DFT results

Calculations on InSCl in P21/m with DD-RSH-CAM yield a calculated minimum direct band gap of 4.417 eV.
Calculations on LaZnPO in R3̄m (-4.5% uniaxial strain along [11-20], other dimensions held) with GGA-PBEsol yield a softest optical mode frequency at q = 0 (negative if unstable) of 70.44 cm^-1.
With PET-MAD-S 1.6+D3(BJ) (machine-learned potential), we obtain for BSi₂P in I4̄2d (-1.2% uniaxial strain along [100]) a strain energy Es of 0.999 meV/atom and a uniaxial stress (tension positive) of -1.826 GPa.
Calculations on InP₂O₄Br in P4/mmm with r²SCAN (remark: without LO-TO splitting) yield a highest Γ-point phonon frequency of 606 cm^-1.
Calculations on LaZr₃ in P4/mmm with HSE yield an enthalpy of formation of 0.15 eV/atom.
With PET-OMat-S (machine-learned potential), we obtain for TaRu3Ge2 in P4/mmm (+0.8% uniaxial strain along [001]) a softest optical mode frequency at q = 0 (negative if unstable) of 54.28 cm^-1.
Calculations on ScInCu2O4 in P-3m1 (1 + 1 superlattice) with GGA-PBEsol yield a mean phonon thermal conductivity κph at a temperature of 300 K of 18.49 W m-1 K-1, a κ_lat ⊥ c at 300 K of 17.88 W m-1 K-1, a c-axis component of the lattice thermal conductivity tensor at 300 K of 19.73 W m-1 K-1 and a κl,avg (300 K, no isotope scattering) of 18.85 W m-1 K-1.
With HSE, we obtain for ZnCdSn2P3As in P1 (+2% biaxial strain in the (001) plane) (remark: without LO-TO splitting) a highest Γ-point phonon frequency of 343 cm^-1.
Calculations on KRhSe₂ in P3̄m1 with r2SCAN+D3(BJ)-ATM yield a hole effective mass (harmonic mean over directions) of 1.421 m_e.
In the lab, GaS (3-layer polytype, R-3m) shows a band gap of 2.55 eV (film, room-temperature photoluminescence). Calculations on GaS in R-3m with HSE06+D3(BJ) yield a calculated minimum direct band gap of 2.634 eV.
Calculations on 4H-Ge in P6₃/mmc (-0.8% uniaxial strain along [11-20]) with Tersoff (force field) yield a strain energy Es of 0.650 meV/atom and a uniaxial stress (tension positive) of -1.148 GPa.
Calculations on BaCdSe₂O₆ in R3̄ with rev-vdW-DF2 yield a me* of 1.56 m_e.
With r²SCAN, we obtain for MgLuCu₂ in Fm3̄m an enthalpy of formation of -0.19 eV/atom.
Calculations on Ag₂CO₃ in P2₁/m (+1.5% biaxial strain in the (010) plane, other dimensions held) with PET-OMat-S+D3(BJ) (machine-learned potential) yield a softest optical mode frequency at q = 0 (negative if unstable) of 15.65 cm^-1.
Calculations on Ca₂ZrGeN₄ in P2/m (at 4 GPa) with GW (G₀W₀@r2SCAN) yield a calculated minimum direct band gap of 1.696 eV.
Experiment gives unstrained TiIr (phase not stated) a band gap of 0 eV (a metal, no gap). Calculations on TiIr in Cmmm (+1.5% biaxial strain in the (001) plane, other dimensions held) with vdW-DF-C09 yield a calculated energy gap of 0.00 eV.
Calculations on MgCdZnS3 in R3m (+2% uniaxial strain along [11-20]) with HSE yield a calculated energy gap of 2.83 eV.
Calculations on MgPd₂Zn in P4/mmm with OFR2 yield a V/N of 14.6 Å³ per atom.
Calculations on HfFe₅ in F4̄3m with PBEsol+SOC yield a magnetization M of 1.78 μ_B/atom.
Calculations on CsAuHgTe2 in Cmme with PBEsol+U+SOC yield a calculated energy gap of 0.72 eV.
Calculations on LaLuScMg₃ in I4/mmm with MACE-MPA-0 (machine-learned potential) yield a bulk modulus B of 41 GPa.
With DFT-LDA, we obtain for MgIn₂SeS₂Te in P1 a calculated minimum direct band gap of 1.145 eV.
Calculations on Mg2Sn3O8 in C2/m with HSE yield a calculated energy gap of 4.16 eV.
Calculations on TiCr₃ in Immm with r2SCAN+rVV10 yield an enthalpy of formation of 0.22 eV/atom.